DFT results

VCrCl6, sheet by SevenNet-l3i5 (machine-learned potential) => mean in-plane stiffness (2D Young's modulus) 26.73 N/m
orthorhombic ordered Zr<sub>0.2</sub>Ti<sub>0.8</sub>N (Immm), (001)-oriented surface, film thickness 22.7 Å by DFT (r2SCAN) (remark: doubtful: it includes the strain energy of another functional's geometry) => surface energy γ 2.9 J/m2
orthorhombic AuCa<sub>3</sub> (Pnma) by DFT (PBEsol) => volume 31 Å^3/atom; vs measured: volume = 33.03 Å³/atom (diffraction)
Al2AsP (Cm) by PET-OMat-S (machine-learned potential) => longitudinal sound velocity v<sub>l</sub> (polycrystalline) 6.631 km s⁻¹, transverse wave speed c<sub>T</sub> in a polycrystalline solid 3.786 km s⁻¹, Θ<sub>D</sub> (elastic) 446.0 K
YTaO4 (P21), (100) surface, 15.5 Å film by RPBE => EA 3.4 eV
Ni<sub>3</sub>Pt<sub>2</sub>, (100)-cut slab, parent-cubic {211} orientation, thickness of about 8 Å, with replacement of the outermost platinum by palladium by DFT (PBEsol) => net magnetic moment μ 0.6 μB/atom
monoclinic ordered W<sub>0.5</sub>Mo<sub>0.5</sub>Te<sub>2</sub> (C2/m), freestanding sheet, number of layers: 1 by optB88-vdW => enthalpy of formation 0.0 eV per atom
LiSc2Pt (Fm-3m), (110) surface, 4.6 Å film by DFT (r2SCAN) => workfunction 3.5 eV
Tl3Br2I (P-6m2), (11-20) surface, 6.8 Å film by DFT (PBEsol) => EA 3.2 eV
monoclinic ordered In<sub>0.5</sub>Ga<sub>0.5</sub>As (Cm) by DFT-LDA => volume 25 Å^3/atom
cubic CsH<sub>6</sub>KMn (F-43m) by MACE-MPA-0 (machine-learned potential) => C11 36.57 GPa, C12 20.19 GPa, C44 -19.26 GPa
rhombohedral Sb<sub>2</sub>SeTe<sub>2</sub> (R3m), freestanding sheet, number of layers: 1 by DFT-LDA (remark: doubtful) => EA 4.3 eV